{"formula": "CoGe2", "sg": "Pnnm", "case": "on the lattice of IrGe2", "xc": "LDA", "near-Fermi-level density of states (DOS, window half-width ≈ 0.2 eV) [states/eV per atom]": 0.797, "maximum atom-resolved spin moment [μB]": 0.000}
{"formula": "ZrVSe2Te2", "sg": "P2/m", "case": "in the unit cell of ZrHfSe2Te2", "xc": "r2SCAN+rVV10", "near-Fermi-level density of states (DOS, window half-width ≈ 0.2 eV) [states/eV per atom]": 0.377, "spin polarization ratio near the Fermi energy [%]": 52.09, "maximum atom-resolved spin moment [μB]": 1.731}
{"formula": "VMnGa", "sg": "I4mm", "case": "on the lattice of VMnAl", "xc": "GGA-PBEsol", "near-Fermi-level density of states (DOS, window half-width ≈ 0.2 eV) [states/eV per atom]": 1.058, "average Fermi velocity [10⁵ m/s]": 2.056}
{"formula": "Pd2NiSn", "sg": "Fm-3m", "xc": "HSE", "near-Fermi-level density of states (DOS, window half-width ≈ 0.2 eV) [states/eV per atom]": 0.411, "average Fermi velocity [10⁵ m/s]": 8.456}
{"formula": "CaAgYZn", "sg": "P4mm", "xc": "HSE", "remark": "doubtful", "near-Fermi-level density of states (DOS, window half-width ≈ 0.2 eV) [states/eV per atom]": 0.606}
{"formula": "CaAgGe", "sg": "P6_3/mmc", "xc": "rev-vdW-DF2", "remark": "doubtful", "near-Fermi-level density of states (DOS, window half-width ≈ 0.2 eV) [states/eV per atom]": 0.504}
{"formula": "LaSb2B2N", "sg": "I4/mmm", "xc": "r²SCAN", "near-Fermi-level density of states (DOS, window half-width ≈ 0.2 eV) [states/eV per atom]": 0.281, "direction-averaged Drude plasma frequency [eV]": 6.165, "bare in-plane plasma frequency ω_p,ab [eV]": 7.268, "free-carrier plasma energy in the c direction [eV]": 2.890, "direction-averaged ρλ [10⁻¹⁶ Ω m²]": 12.93, "basal-plane ρλ [10⁻¹⁶ Ω m²]": 9.388}
{"formula": "NiCo3", "sg": "Pm-3m", "xc": "r2SCAN+SOC", "near-Fermi-level density of states (DOS, window half-width ≈ 0.2 eV) [states/eV per atom]": 0.758, "maximum atom-resolved spin moment [μB]": 1.922, "largest orbital moment magnitude on any atom [μB]": 0.072}
{"formula": "PtRuAl2", "sg": "Fm-3m", "xc": "vdW-DF2", "near-Fermi-level density of states (DOS, window half-width ≈ 0.2 eV) [states/eV per atom]": 0.390, "average Fermi velocity [10⁵ m/s]": 4.074}
{"formula": "ScAuGe", "sg": "P6_3mc", "case": "uniaxial strain ε = -1% along [11-20]", "xc": "r²SCAN", "near-Fermi-level density of states (DOS, window half-width ≈ 0.2 eV) [states/eV per atom]": 0.323, "elastic strain energy [meV per atom]": 0.730, "stress along the uniaxial loading direction (positive for tension) [GPa]": -1.238}
{"formula": "face-centered cubic Pd", "case": "uniaxial strain ε = +0.8% along [111]", "xc": "r²SCAN", "near-Fermi-level density of states (DOS, window half-width ≈ 0.2 eV) [states/eV per atom]": 2.146, "average Fermi velocity [10⁵ m/s]": 2.932, "direction-averaged Drude plasma frequency [eV]": 7.326, "bare in-plane plasma frequency ω_p,ab [eV]": 7.396, "free-carrier plasma energy in the c direction [eV]": 7.184, "direction-averaged ρλ [10⁻¹⁶ Ω m²]": 4.466, "lab value": "unstrained Pd (Fm-3m): plasma energy 5.46 eV (Drude fit by eye to infrared optical constants), plasma energy 5.5 eV"}
{"formula": "CaAuLi", "sg": "Imm2", "case": "at 3 GPa", "xc": "rVV10", "near-Fermi-level density of states (DOS, window half-width ≈ 0.2 eV) [states/eV per atom]": 0.469}
{"formula": "Sc2AsBi", "sg": "P63/mmc", "case": "at 1.5 GPa", "xc": "r²SCAN", "near-Fermi-level density of states (DOS, window half-width ≈ 0.2 eV) [states/eV per atom]": 0.251}
{"formula": "HfCo3B", "sg": "Pm-3m", "xc": "rSCAN", "remark": "doubtful: the average over energy may be far from the value at the Fermi level itself, and can even change the other way", "near-Fermi-level density of states (DOS, window half-width ≈ 0.2 eV) [states/eV per atom]": 0.335}
{"formula": "ZnZrRuRh", "sg": "F-43m", "xc": "LDA", "near-Fermi-level density of states (DOS, window half-width ≈ 0.2 eV) [states/eV per atom]": 0.693, "average Fermi velocity [10⁵ m/s]": 4.062}
{"formula": "Ni2Cu2InSn", "sg": "I4mm", "xc": "r²SCAN", "near-Fermi-level density of states (DOS, window half-width ≈ 0.2 eV) [states/eV per atom]": 0.466}